[DFT-PBE] LiSbSe2 (P21/m), Ge-on-Sb substitution, Ge doping level: 25%: lattice parameter along the a axis = 5.624 Å, b = 5.624 Å, cell length c = 5.968 Å, mean dopant-site bond length (CN = 4) = 2.699 Å, relative variation of the volume per atom = -4.632 %
[DFT-PBE] Ge2N2O (Cmc21), H substituting for O, 16.7% H: lattice parameter along the a axis = 9.588 Å, b = 5.863 Å, cell length c = 5.195 Å, mean dopant-site bond length (CN = 2) = 1.769 Å, relative variation of the volume per atom = 1.641 %
[DFT-PBEsol] Ge3Si11 (Imm2), B-on-Si substitution (site 4 of 11), B doping level: 4.55%: lattice parameter along the a axis = 3.832 Å, b = 3.836 Å, cell length c = 37.90 Å, mean dopant-site bond length (CN = 4) = 2.071 Å, relative variation of the volume per atom = -3.224 %
[r2SCAN+rVV10] ordered MoS0.25Se0.75Te (Pm): lattice parameter along the a axis = 5.902 Å, b = 3.408 Å, cell length c = 13.61 Å
[DFT-PBE] LiHgP (R3m), +3% biaxial strain in the (111) plane: lattice parameter along the a axis = 4.486 Å, cell length c = 10.52 Å
[DFT-PBEsol] ordered Ge0.25Si0.75O2 (P-4), N-on-O substitution (next to 2 Si), site fraction 1/16: lattice parameter along the a axis = 4.974 Å, cell length c = 7.471 Å, mean dopant-site bond length (CN = 2) = 1.709 Å, relative variation of the volume per atom = 1.377 %
[DFT-PBE] Zr4WC5 (R-3m): lattice parameter along the a axis = 3.274 Å, cell length c = 40.16 Å
[DFT-PBE] In3Al2P5 (Imm2): lattice parameter along the a axis = 4.076 Å, b = 20.44 Å, cell length c = 5.761 Å, density = 3.828 g/cc, mean nearest-neighbor separation = 2.450 Å, mean nearest-neighbour (NN) distance of aluminum for a coordination number of 4 = 2.410 Å
[DFT-r2SCAN] CoNiGeSi (Pmc21): lattice parameter along the a axis = 3.259 Å, b = 5.843 Å, cell length c = 5.197 Å, density = 7.328 g/cc, mean nearest-neighbor separation = 2.285 Å, separation of the closest pair of atoms = 2.273 Å
[PBE+D3(BJ)] molybdenite (molybdenum disulphide) (P63/mmc), P-on-S substitution, P doping level: 6.25%: lattice parameter along the a axis = 3.158 Å, cell length c = 11.86 Å, mean dopant-site bond length (CN = 3) = 2.410 Å, relative variation of the volume per atom = -1.120 %
[DFT-r2SCAN] Zr2Ir (I4/mcm), Si-on-Ir substitution, site fraction 1/8: lattice parameter along the a axis = 6.518 Å, cell length c = 5.690 Å, mean dopant-site bond length (CN = 10) = 2.801 Å, relative variation of the volume per atom = -1.283 %
[DFT-PBEsol] ordered In1.5Al0.5O3 (R3), Cd-on-In substitution (site 1 of 3), site fraction 1/12: lattice parameter along the a axis = 5.340 Å, cell length c = 14.11 Å, mean dopant-site bond length (CN = 6) = 2.292 Å, relative variation of the volume per atom = 0.406 %
[DFT-PBEsol] MoRuGe2 (P21): lattice parameter along the a axis = 4.892 Å, b = 4.863 Å, cell length c = 4.896 Å, density = 9.760 g/cc, mean nearest-neighbor separation = 2.466 Å, cell angle beta (conventional cell) = 90.40 degrees
[DFT-PBEsol] NbW2Mo (P2/m), Hf substituting for Nb, under +1% of biaxial strain in the (001) plane (on the ordered crystal's own axes), 12.5% Hf: lattice parameter along the a axis = 2.772 Å, b = 4.544 Å, cell length c = 5.223 Å, mean dopant-site bond length (CN = 8) = 2.789 Å, relative variation of the volume per atom = 0.158 %
[DFT-PBEsol] LiMnAs (P4/nmm): lattice parameter along the a axis = 4.070 Å, cell length c = 6.039 Å; vs experiment: a = 4.263, c = 6.179 Å (neutron powder diffraction)
[DFT-PBEsol] InGaAl4P4As2 (C2): lattice parameter along the a axis = 5.605 Å, b = 16.74 Å, cell length c = 5.605 Å
[DFT-r2SCAN] sodium antimonite (C2/c): lattice parameter along the a axis = 7.513 Å, b = 7.529 Å, cell length c = 5.544 Å, density = 4.799 g/cc, mean nearest-neighbor separation = 2.058 Å, cell angle beta (conventional cell) = 128.7 degrees
[DFT-r2SCAN] MgZn5O6 (Cm), Cu substituting for Zn (site 1 of 5), 1 in 15: lattice parameter along the a axis = 11.84 Å, b = 3.261 Å, cell length c = 7.565 Å, mean dopant-site bond length (CN = 4) = 1.976 Å, relative variation of the volume per atom = -0.162 %
[PBE+D3(BJ)] HfPtSe2Te2 (Pm): lattice parameter along the a axis = 6.136 Å, b = 3.835 Å, cell length c = 6.225 Å, density = 8.922 g/cc, mean nearest-neighbor separation = 2.623 Å, cell angle beta (conventional cell) = 91.33 degrees
[rev-vdW-DF2] GeSb2S4 (R3m), As-on-S substitution (site 3 of 4), site fraction 1/16: lattice parameter along the a axis = 3.863 Å, cell length c = 37.56 Å, mean dopant-site bond length (CN = 6) = 2.888 Å, relative variation of the volume per atom = -0.784 %
[DFT-PBEsol] ordered SnSi1.5Ge1.5C (Cm): lattice parameter along the a axis = 6.444 Å, b = 3.720 Å, cell length c = 15.94 Å
[DFT-PBEsol] InGaAlN3 (P3m1): lattice parameter along the a axis = 3.260 Å, cell length c = 8.065 Å
[DFT-PBEsol] PtInSn (Pmmn): lattice parameter along the a axis = 4.533 Å, b = 4.541 Å, cell length c = 12.75 Å, density = 10.84 g/cc, mean nearest-neighbor separation = 2.754 Å, separation of the closest pair of atoms = 2.744 Å
[DFT-PBEsol] In, (0001) film, about 8 Å thick: lattice parameter along the a axis = 3.302 Å, mean nearest-neighbor separation = 3.272 Å, thickness excluding van der Waals radii = 5.319 Å
[DFT-PBE] A15 Nb3Ge (Pm-3n): lattice parameter along the a axis = 5.158 Å; vs experiment: a = 5.174 Å (A15, neutron-irradiated to 3.4e19 n/cm2, order parameter 0.46)
[DFT-PBEsol] ordered Cd0.5Zn0.5S0.5Se0.5 (Pmm2), biaxial ε∥ = +0.75% on (100) ≡ {100}_tet: lattice parameter along the a axis = 3.969 Å, b = 4.085 Å, cell length c = 5.830 Å
[PBE+D3(BJ)] 4H-NbSe2 (P-6m2): lattice parameter along the a axis = 3.421 Å, cell length c = 24.44 Å, density = 6.726 g/cc, mean nearest-neighbor separation = 2.589 Å, average interlayer spacing = 6.110 Å; vs experiment: a = 3.449, c = 25.19 Å (layered hexagonal), density 6.28 g/cm³ (layered hexagonal)
[DFT-PBE] phenacite-type germanium(IV) nitride: lattice parameter along the a axis = 8.129 Å, cell length c = 3.114 Å, density = 5.104 g/cc, mean nearest-neighbor separation = 1.854 Å, mean nearest-neighbour (NN) distance of germanium for a coordination number of 4 = 1.857 Å; vs experiment: a = 8.028, c = 3.077 Å (β); Ge3N4 (phase not stated): density 5.25 g/cm³ (300 K)
[DFT-PBEsol] zinc-blende cadmium selenide: lattice parameter along the a axis = 6.073 Å; vs experiment: a = 6.05 Å (sphalerite, 298 K)
[DFT-PBEsol] SrAuSi3 (I4mm): lattice parameter along the a axis = 4.388 Å, cell length c = 9.881 Å; vs experiment: a = 4.409, c = 9.947 Å
[DFT-PBEsol] AlBSb2 (P3m1), Te-on-Sb substitution (next to 1 Al and 3 B), site fraction 1/18: lattice parameter along the a axis = 4.005 Å, cell length c = 6.775 Å, mean dopant-site bond length (CN = 4) = 2.574 Å, relative variation of the volume per atom = 0.901 %
[DFT-PBEsol] bismuth fluoride (Pnma): lattice parameter along the a axis = 6.778 Å, b = 7.177 Å, cell length c = 4.379 Å, density = 8.293 g/cc, mean nearest-neighbor separation = 2.358 Å, separation of the closest pair of atoms = 2.352 Å; vs experiment: a = 6.56, b = 7.017, c = 4.845 Å (powder XRD, on the paper's own axes); BiF3 (phase not stated): density 8.25 g/cm³ (293 K)